Simulation summary

| Compound | Space group | System | Method | Remark | Result | measured |
|---|---|---|---|---|---|---|
| rhombohedral diindium trioxide | - | (11$\bar{2}$0) facet, 11.0-Å-thick slab | r2SCAN+rVV10 | - | calculated E$_g$ (direct) 1.060 eV | bulk In2O3 (cubic bixbyite, Ia-3): band gap = 2.9 eV |
| Zr5Rh4Cu | P4/mmm | (110) surface, 7.0 Å film | HISS | - | E$_{vac}$ − E$_F$ 3.93 eV | - |
| Ni8Cu3 | C2/m | (100) surface, 3.8 Å film | r²SCAN | - | average DOS within approximately ±0.2 eV of the Fermi level 0.983 states/eV per atom; near-E$_F$ spin polarization -66.60 %; maximum site-projected spin moment 0.843 μB | - |
| monoclinic Zr$_2$PtGe$_2$ | C2/m | (100) facet, 8.9-Å-thick slab | r²SCAN | - | calculated bandgap energy 0.00 eV | - |
| monoclinic CaPb$_2$O$_2$Cl$_2$ | C2/m | - | vdW-DF3-opt2 | - | calculated bandgap energy 2.42 eV | - |
| monoclinic manganous carbonate | P2/c | neutral carbon vacancy (V$_\text{C}$), 40-atom supercell, elemental reference states | HSE | not the ground state; doubtful: it includes the strain energy of another functional's geometry | formation enthalpy 8.09 eV | - |
| tetragonal Ti$_3$CrRu$_4$ | P4/mmm | (110) facet, 10.7-Å-thick slab | GGA-PBEsol | doubtful | calculated bandgap energy 0.00 eV | - |
| hexagonal YbMgSn | P$\bar{6}$2m | (10$\bar{1}$0) facet, 13.0-Å-thick slab | HSEsol | - | E$_{vac}$ − E$_F$ 3.17 eV | - |
| tetragonal Y$_2$Pt$_3$AlSi$_4$ | P$\bar{4}$m2 | yttrium-site lutetium (Lu$_\text{Y}$), site fraction 1/8 | r2SCAN+SOC | - | average DOS within approximately ±0.4 eV of the Fermi level 0.259 states/eV per atom | - |
| tetragonal Ta$_3$Mo$_2$ | I4/mmm | (110) facet, 4.5-Å-thick slab | EAM (force field) | - | surface energy 2.08 J/m^2 | - |
| tetragonal KAg$_2$VO$_4$ | I$\bar{4}$2m | (100) facet, 8.7-Å-thick slab | r²SCAN | - | electron affinity (EA) 4.03 eV | - |
| HfTiO4 | P-421m | Cl substituting for O (next to 2 Hf and 1 Ti), 1 in 16 | PBEsol+U | - | total spin magnetic moment of the cell 1 μB; maximum site-projected spin moment 0.536 μB | - |
| tetragonal NbSi$_4$C$_5$ | I$\bar{4}$m2 | carbon-site germanium (Ge$_\text{C}$) (site 2 of 3), site fraction 1/25 | r2SCAN+SOC | doubtful: it includes the strain energy of another functional's geometry | energy of substitution 3.84 eV | - |
| Sc3SbSe2 | C2/c | - | r²SCAN | - | average DOS within approximately ±0.4 eV of the Fermi level 0.534 states/eV per atom | - |
| hexagonal Sc$_3$Zn$_4$Sn$_2$ | P$\bar{6}$2m | - | MS2 | - | average DOS within approximately ±0.4 eV of the Fermi level 0.434 states/eV per atom | - |
| rhombohedral SrTi$_4$O$_8$ | R$\bar{3}$m | strontium-site lanthanum (La$_\text{Sr}$), site fraction 1/4 | OFR2 | doubtful: it includes the strain energy of another functional's geometry | energy of substitution -0.50 eV | - |
| Ni3C | P6322 | (11-20) surface, 4.5 Å film | HISS | - | calculated bandgap energy 0.00 eV | - |
| WMoTe4 | Cmm2 | sheet, 1 layer | MS1 | doubtful: it includes the strain energy of another functional's geometry | formation energy per atom -0.17 eV atom⁻¹ | - |
| tetragonal Ag$_7$Cu | P4/mmm | neutral silver vacancy (V$_\text{Ag}$) (site 2 of 4), Cu-rich case, periodic cell with 32 atoms | r2SCAN+SOC | doubtful: it includes the strain energy of another functional's geometry | formation enthalpy 0.86 eV | - |
| Pd$_8$Cu | - | (110) thin film, thickness ≈ 12 Å, indexed as {100} in the underlying cubic cell, Ni substituted for the outermost Pd | GGA-PBEsol | - | average DOS within approximately ±0.2 eV of the Fermi level 1.542 states/eV per atom; near-E$_F$ spin polarization -60.44 %; maximum site-projected spin moment 0.903 μB | - |
| CaBe2N2 | I4/mcm | (100) surface, 8.3 Å film | r2SCAN+D4 | - | surface energy 2.68 J/m^2 | - |
| ZrSe2 | P-6m2 | - | rev-vdW-DF2 | - | formation energy per atom -1.29 eV atom⁻¹ | - |
| tetragonal Mg$_2$AgGaSe$_4$ | I$\bar{4}$2m | (100) facet, 6.0-Å-thick slab | HSE | - | mean nearest-neighbour (NN) spacing 2.409 Å; geometric slab thickness excluding atomic radii 6.285 Å; minimum interatomic distance 2.313 Å | - |
| tetragonal MgLaZn$_2$In | I$\bar{4}$m2 | (100) facet, 4.4-Å-thick slab | MS0 | - | E$_{vac}$ − E$_F$ 3.51 eV | - |
| tetragonal Cu$_2$InAlTe$_4$ | I$\bar{4}$ | (100) facet, 12.2-Å-thick slab | HSE | - | calculated bandgap energy 1.79 eV | - |
| monoclinic AgIBr$_2$ | C2/m | - | GGA-PBEsol | - | G$_{VRH}$ 6.20 GPa; polycrystalline Young's modulus (Hill) 17.09 GPa; VRH Poisson's ratio 0.378; longitudinal wave speed c$_L$ in a polycrystal 2.403 km/s; shear sound speed (polycrystalline) 1.064 km/s | - |
| monoclinic Sc$_3$As$_2$S | C2/m | - | r²SCAN | - | bulk modulus B$_0$ 95 GPa | - |
| monoclinic CoTeBr | C2/m | - | rVV10 | - | average volume per atom 23.7 Å³ per atom | - |
| hexagonal LaAuSi | P$\bar{6}$m2 | lanthanum-site potassium (K$_\text{La}$), site fraction 1/8 | vdW-DF-cx | - | average DOS within approximately ±0.4 eV of the Fermi level 0.645 states/eV per atom | - |
| monoclinic Ir$_2$Co$_2$PtAl$_5$ | C2/m | neutral platinum antisite on the iridium site (Pt$_\text{Ir}$), 30-atom supercell, elemental reference states | r2SCAN+SOC | doubtful: it includes the strain energy of another functional's geometry | formation enthalpy 0.01 eV | - |
| rutile chromium(IV) oxide | - | (100) facet, 6.6-Å-thick slab | GGA-PBEsol | - | magnetic moment 0.67 Bohr magnetons per atom | - |
| monoclinic Sn$_3$PtS$_8$ | P2/m | two-dimensional crystal, 1 monolayer | DFT-LDA | - | ionisation energy 6.55 eV | - |